Simulation summary

HSE12 predicts that MnCoFe6Pd2Ni2 in Pm (2 + 2 superlattice) has a calculated band gap of 0.00 eV.
PBEsol+DMFT predicts that ordered Ta0.5Nb0.5 in R-3m has a largest lasting moment of a d shell in the paramagnet of 0.000 μB, a largest instantaneous moment of a d shell of 1.724 μB and a mass enhancement of the quasiparticles of 1.036.
r²SCAN gives HfZrTi2Ge2 in P4mm (1 + 1 superlattice) an energy of formation of -0.78 eV/atom.
vdW-DF3-opt2 gives Zn6PtNi in P4/nmm (SL with (m, n) = (2, 2)) a volume of 13.3 Å³/atom.
WC predicts that Sr2Ag2PBi in P3m1 has a reflectance at 589 nm of 54.53 %, a refractive index at 589 nm of 4.921, an extinction coefficient at 589 nm of 2.869, a refractive index at 193 nm of 1.303 and an extinction coefficient at 193 nm of 1.876.
RPA@r2SCAN gives AlS (aluminum monosulfide) in I4/mmm an energy of formation of -1.02 eV/atom.
PET-OMat-S (machine-learned potential) gives SnCr5 in Cmmm an energy of formation of 0.21 eV/atom.
DD-r2SCANH gives AlInGaScN4 in P1 (SL with (m, n) = (2, 2)) (remark: doubtful: the cells may differ in a second way, such as a distortion that only some of them made, so their differences needn't come from the stated change) an onset of strong absorption (10 per μm) of 4.572 eV.
r²SCAN predicts that RhRuMoW in P4/mmm (SL with (m, n) = (2, 2)) has a density of states within about 0.4 eV of the Fermi level of 0.767 states/eV per atom.
SevenNet-0 (machine-learned potential) predicts that CuNi3Ca2Ge2 in P3m1 has an elastic constant C44 of 14.47 GPa, a highest zone-centre vibration of the computed cell of 262.6 cm⁻¹, a Poisson's ratio (Hill average) of 0.293, a longitudinal speed of sound in a polycrystal of 4.309 km/s, a transverse speed of sound in a polycrystal of 2.331 km/s and an elastic Debye temperature of 295.4 K.
optB88-vdW gives RbZnP in P63/mmc a hole mass (harmonic mean over directions) of 0.155 m_e, a shear modulus (Hill average) of 24.08 GPa, a Young's modulus (Hill average) of 58.38 GPa, an elastic constant C11 of 92.52 GPa, an elastic constant C12 of 24.67 GPa and an elastic constant C13 of 8.98 GPa.
rVV10 gives a sheet of GaAlSeS an energy of formation of -0.72 eV/atom.
SCAN+rVV10 predicts that AgAuF4 in Pmmn (2 + 2 superlattice) has a density of states within about 0.4 eV of the Fermi level of 0.422 states/eV per atom.
HLE17 gives InScAg2S4 in P222_1 (SL with (m, n) = (2, 2)) a mean electron mass of 0.53 m_e.
r²SCAN predicts that NiSiGe in P4/nmm (SL with (m, n) = (1, 1)) has an energy of formation of -0.21 eV/atom.
HSE06 gives SnGeSi2C2 in I-4m2 (1 + 1 superlattice) a density of states within about 0.4 eV of the Fermi level of 0.193 states/eV per atom.
PBEsol predicts that Co2PdMoGe2 in P4mm has an energy of formation of -0.21 eV/atom.
HSE06 gives NbB2 (niobium diboride) in R-3m (remark: doubtful: it includes the strain energy of another functional's geometry) an energy of formation of -0.74 eV/atom. When NbB2 (P6/mmm) is measured, the formation enthalpy is -0.8841 eV/atom (298 K, fluorine bomb calorimetry).
SevenNet-l3i5 (machine-learned potential) gives Co2Pt4WMo in Amm2 (SL with (m, n) = (1, 1)) a bulk modulus of 243 GPa.
PET-OMat-S (machine-learned potential) gives ZnRhIrTi in F-43m a bulk modulus of 208 GPa.
HSE06 gives GaInZn2Ag2 in Pm a calculated band gap of 0.00 eV.
AM05 gives Ru4CoMnSb2 in P4/mmm (SL with (m, n) = (1, 1)) a calculated band gap of 0.00 eV.
WC gives NbHfSi2C4 in Pm (SL with (m, n) = (1, 1)) (remark: doubtful: it includes the strain energy of another functional's geometry) an energy of formation of -0.05 eV/atom.
PET-MAD-S 1.6 (machine-learned potential) predicts that NiAs-type aluminum phosphide has an energy of formation of -0.44 eV/atom. In experiments on AlP (F-43m), the formation enthalpy is -166.5 kJ/mol (single crystal, 298 K).
r²SCAN gives ZnRu2V in P4/mmm a density of states within about 0.4 eV of the Fermi level of 0.648 states/eV per atom.
PET-OMat-S (machine-learned potential) gives CoPt3Al2 in Cm an energy of formation of -0.61 eV/atom.
r²SCAN predicts that TiGeO4 in Cmmm (SL with (m, n) = (1, 1)) has a calculated band gap of 1.69 eV.
SevenNet-l3i5 (machine-learned potential) gives ordered Sn0.5Si0.5O2 in Cmmm an energy of formation of -2.00 eV/atom.
r²SCAN gives rock-salt LaN in Fm-3m a lattice constant a of 5.299 Å, a density of 6.825 g/cm³, a mean distance to the nearest neighbour of 2.650 Å and a mean distance from La to its 6 nearest neighbours of 2.650 Å. In the lab, it shows a = 5.3 Å (NaCl type) and a density of 6.73 g/cm³.
RPA@r2SCAN gives WTi in Pm-3m an energy of formation of 0.15 eV/atom.
PBEsol predicts that Ba2CPNIBr in Pm (SL with (m, n) = (2, 2)) has an onset of strong absorption (10 per μm) of 2.798 eV, a reflectance at 589 nm of 17.52 %, a refractive index at 589 nm of 2.440, an extinction coefficient at 589 nm of 0.000, a refractive index at 193 nm of 1.994 and an extinction coefficient at 193 nm of 1.230.
LDA gives Mg2CaS3 in P-3m1 a mean electron mass of 0.46 m_e.